hybrid DFT (HSE06) run on Ag₄Au₃Sr₂ in Fmmm, uniaxial strain ε = -1.5% along [001] finished: atomic volume = 22 A^3/atom
hybrid DFT (HSE06) run on YGaH6 in Fm-3m finished: atomic volume = 14 A^3/atom
PET-OMat-S (machine-learned potential) run on CrCdF₆ in R-3 finished: atomic volume = 15 A^3/atom; vs experiment: volume 13.42 Å³/atom (diffraction)
DFT-PBEsol run on TiTa₃C₂Ge₂ in P3m1 finished: atomic volume = 14 A^3/atom
PET-MAD-S 1.6 (machine-learned potential) run on Ru₃WNbV in P4mm, +0.8% equibiaxial strain in (001) finished: atomic volume = 15 A^3/atom
DFT (r2SCAN) run on ordered AgSn₀.₅Ge₀.₅SiP₃ in P1, P1 site ordering, fraction of unlike pairs = 71% finished: atomic volume = 21 A^3/atom
vdW-DF2 run on ZnZr₆Sb₂ in P-62m, at 1 GPa finished: atomic volume = 23 A^3/atom
DFT-PBEsol run on CuCo₂Ca₂O₅ in Amm2 (remark: doubtful) finished: atomic volume = 11 A^3/atom
PET-OMat-S (machine-learned potential) run on Cd₆PbS₇ in R3m finished: atomic volume = 27 A^3/atom
Stillinger-Weber (force field) run on ordered Zn₀.₅Cd₀.₅S₀.₂₅Se₀.₅Te₀.₂₅ in Amm2 finished: atomic volume = 26 A^3/atom
hybrid DFT (HSE06) run on InCuMg₂Se₄ in I-4, at 6 GPa finished: atomic volume = 23 A^3/atom
DFT-PBEsol run on SnPt₃ in Pmmn finished: atomic volume = 16 A^3/atom; vs experiment: SnPt3 (Pm-3m): volume 16.00 Å³/atom (diffraction)
DFT (r2SCAN) run on Pd₈Hf in I4/mmm, uniaxial strain ε = +2% along [001] finished: atomic volume = 15 A^3/atom
PET-MAD-S 1.6+D3(BJ) (machine-learned potential) run on C₁₀H₁₈Br₂N₄S₂Sn in P-1 finished: atomic volume = 11 A^3/atom; vs experiment: volume 11.75 Å³/atom (293 K, diffraction)
DFT-PBEsol run on ordered Ga₀.₄Al₀.₃In₀.₃P₀.₄Sb₀.₆ in Cm finished: atomic volume = 27 A^3/atom
rev-vdW-DF2 run on Ga₃AlIn₂Se₆ in P1, ordered P1 structure finished: atomic volume = 27 A^3/atom